Calculated properties

formula; space group; system; method; remark; result; measured
HfGa2-type TiAl2; -; -; DFT-PBE; -; "unit-cell edge length a 3.967 angstrom; c-axis length 24.30 angstrom"; a = 3.967, c = 24.297 Å
Sb2Se3 (antimony(III) selenide); Pnma, no. 62; freestanding sheet, 1-layer; PBE+D3(BJ); -; electron affinity 4.36 eV; Sb2Se3 (Pnma): electron affinity = 4.15 eV
Al5GaSe6; -; freestanding sheet; optB86b-vdW; doubtful; E_vac − E_VBM 5.82 eV; -
ordered PbZr0.5Ti0.5O3; Amm2, no. 38; -; DFT-r2SCAN; doubtful; electron band mass 1.05 mₑ; -
ordered Ge0.75Si0.25; P3m1, no. 156; -; DFT-PBE; -; atomic volume 23.1 Å³ per atom; -
ZrCuSiP(100) surface; P4/nmm, no. 129; 5.3 Å thick film; PBE+rVV10L; -; DOS within ~0.2 eV of EF 0.695 states/eV per atom; -
TiMoSi2(100) surface; Pmn2_1, no. 31; 5.9 Å thick film; PET-OMat-S (machine-learned potential); -; surface energy σ 1.83 J/m²; -
Sr2PbTiO6; P4mm, no. 99; vanadium on the Ti site, substitution level 1/4; PET-OMAD-S (machine-learned potential); -; energy of substitution 1.74 eV; -
Au9HgSn2(100) surface; C2, no. 5; 13.1 Å thick film; DFT-r2SCAN; -; surface energy σ 0.51 J/m²; -
β-germanium(IV) nitride(0001) surface; P6_3/m, no. 176; 7.8 Å thick film; HSE06@PBE; -; computed Eg^dir 1.863 eV; -
TaMoC2; P-6m2, no. 187; -; DFT-PBEsol; -; DOS within ~0.4 eV of EF 0.490 states/eV per atom; -
wurtzite gallium(III) phosphide; P6_3mc, no. 186; -; DFT-PBEsol; -; bulk modulus K 85 GPa; GaP (zincblende, F-43m): bulk modulus = 88.7 GPa
Pb2SSe; P3m1; -; TPSS; doubtful: so small a gap may close between the k-points; computed band gap 0.05 eV; PbS0.5Se0.5 (alloy, Fm-3m): band gap = 0.33 eV (300 K)
TiNbO4(100) surface; Cmmm, no. 65; 6.6 Å thick film; DFT-r2SCAN; -; DOS within ~0.2 eV of EF 0.407 states/eV per atom; -
delafossite PtCoO2; -; neutral interstitial H atom (H_i), 28-site supercell, all Δμ = 0 relative to the elemental phases; DFT-PBEsol; -; formation enthalpy 0.30 eV; -
ZrTaIr2Si2; Pmn2_1, no. 31; neutral antisite Ir on the Zr sublattice (Ir_Zr), 24-site supercell, all Δμ = 0 relative to the elemental phases; DFT-PBE; -; formation enthalpy 2.47 eV; -
CdCl2 (cadmium(II) chloride); R-3m, no. 166; -; DFT (LDA); doubtful: it includes the strain energy of another functional's geometry; E_f -1.25 eV/atom; formation enthalpy = -391 kJ/mol (298 K, thermochemical tables)
wurtzite aluminium phosphide(10-10) surface; P6_3mc, no. 186; 10.0 Å thick film; DFT-PBEsol; -; computed band gap 1.73 eV; bulk AlP (F-43m): band gap = 2.45 eV (300 K, indirect absorption edge)
Fe2AlGaF10; C2/m; -; DFT-HSE06; -; net magnetization 0.57 μB/atom; -
ZnGeN2 (zinc germanium nitride); R3m, no. 160; (11-20) facet, 9.7 Å thick film; DFT-PBE; -; "average nearest-neighbor distance 1.874 angstrom; film thickness t from the outermost nuclear positions 8.685 angstrom; shortest interatomic distance d_min 1.773 angstrom"; -
MnPtNi6; P4/mmm, no. 123; -; DFT-PBEsol; -; atomic volume 11.2 Å³ per atom; -
Ga2NP; P3m1, no. 156; neutral N vacancy (V_N) (site 1 of 3), 36-site supercell, all Δμ = 0 relative to the elemental phases; DFT-PBEsol; -; formation enthalpy 2.87 eV; -
ordered ZnS0.25Se0.75(11-20) surface; R3m, no. 160; 9.8 Å thick film; DFT-PBEsol; -; "average nearest-neighbor distance 2.356 angstrom; film thickness t from the outermost nuclear positions 8.344 angstrom; shortest interatomic distance d_min 2.245 angstrom"; -
Fe2SbAsS2; Pc; (010) surface, 17.4 Å film; DFT (LDA); doubtful; electron affinity 4.70 eV; -